Calculated properties

According to PBEsol, Nb3Sb (space group Pm-3n, cubic) (+1.2% (110) biaxial strain) has an electron-phonon coupling strength λ of 0.310 and an electronic MFP λe (T = 300 K) of 5.642 nm. In the lab, unstrained Nb3Sb (Pm-3n) shows an electron–phonon coupling constant of 0.3 (polycrystal, by McMillan's formula, McMillan equation).
According to r2SCAN, NbW4C5 (space group Amm2, orthorhombic) has an electron-phonon coupling strength λ of 0.291 and an electronic MFP λe (T = 300 K) of 10.44 nm.
According to PBEsol, Rh3Ir (space group Pmmm, orthorhombic) has an electron-phonon coupling strength λ of 0.374 and an electronic MFP λe (T = 300 K) of 7.463 nm.
According to r2SCAN, Li2ZrY (space group Fm-3m, cubic) (remark: doubtful: two programs disagree under PBEsol) has an electron-phonon coupling strength λ of 0.509.
At the PBEsol level, TiN (+1.2% shear, axes [001] and [110]) shows an electron-phonon coupling strength λ of 0.671 and an electronic MFP λe (T = 300 K) of 4.366 nm.
At the r2SCAN level, Al2Ti (space group Pmmn, orthorhombic) shows an electron-phonon coupling strength λ of 0.539 and an electronic MFP λe (T = 300 K) of 6.301 nm.
At the r2SCAN level, Cd2LaCa (space group Fm-3m, cubic) shows an electron-phonon coupling strength λ of 0.525 and an electronic MFP λe (T = 300 K) of 5.152 nm.
At the PBEsol level, AlCuW (space group Imma, orthorhombic) (in the TaCuAl lattice) shows an electron-phonon coupling strength λ of 0.363 and an electronic MFP λe (T = 300 K) of 5.287 nm.
According to r2SCAN, MoWNbTa (space group F-43m, cubic) has an electron-phonon coupling strength λ of 0.273 and an electronic MFP λe (T = 300 K) of 15.14 nm.
According to r2SCAN, Au2ScMg (space group Fm-3m, cubic) has an electron-phonon coupling strength λ of 0.461 and an electronic MFP λe (T = 300 K) of 7.518 nm.
At the r2SCAN level, V2H (space group C222, orthorhombic) shows an electron-phonon coupling strength λ of 0.490 and an electronic MFP λe (T = 300 K) of 5.257 nm.
At the r2SCAN level, Y4N3 (space group Pm-3m, cubic) shows an electron-phonon coupling strength λ of 0.322 and an electronic MFP λe (T = 300 K) of 6.054 nm.
At the PBEsol level, PtTa3 (space group Pm-3n, cubic) (remark: doubtful) shows an electron-phonon coupling strength λ of 2.078 and an electronic MFP λe (T = 300 K) of 0.793 nm.
According to PBEsol, CsCl-type AlRu has an electron-phonon coupling strength λ of 0.358 and an electronic MFP λe (T = 300 K) of 8.999 nm.
At the PBEsol level, InZnScY (space group F-43m, cubic) (in the YScAgIn lattice) shows an electron-phonon coupling strength λ of 0.250 and an electronic MFP λe (T = 300 K) of 4.967 nm.
At the PBEsol level, MoTa2Ti (space group Fm-3m, cubic) (in the TiV2Mo lattice) shows an electron-phonon coupling strength λ of 0.771 and an electronic MFP λe (T = 300 K) of 4.034 nm.
At the r2SCAN level, VTaSi (space group Imma, orthorhombic) shows an electron-phonon coupling strength λ of 0.441 and an electronic MFP λe (T = 300 K) of 3.764 nm.
At the r2SCAN level, Sc4As3S (space group Cmmm, orthorhombic) shows an electron-phonon coupling strength λ of 0.187 and an electronic MFP λe (T = 300 K) of 13.89 nm.
At the r2SCAN level, TiZr3Ga2 (space group Fmm2) shows an electron-phonon coupling strength λ of 0.489 and an electronic MFP λe (T = 300 K) of 3.049 nm.
At the PBEsol level, Mg2Cd (space group C2/c) shows an electron-phonon coupling strength λ of 0.297 and an electronic MFP λe (T = 300 K) of 17.66 nm.
According to r2SCAN, ZrHf3CN3 (space group Immm, orthorhombic) has an electron-phonon coupling strength λ of 0.543 and an electronic MFP λe (T = 300 K) of 7.681 nm.
According to PBEsol, Al (space group Fm-3m) has an electron-phonon coupling strength λ of 0.418 and an electronic MFP λe (T = 300 K) of 22.38 nm. As measured, it has an electron–phonon coupling constant of 0.39 (by McMillan's formula, from superconducting Tc).
At the r2SCAN level, YCuAg (space group C2/m) shows an electron-phonon coupling strength λ of 0.286 and an electronic MFP λe (T = 300 K) of 9.270 nm.
According to PBEsol, Hf2CN (space group Pmma, orthorhombic) (in the Nb2CN lattice) has an electron-phonon coupling strength λ of 0.452 and an electronic MFP λe (T = 300 K) of 7.726 nm.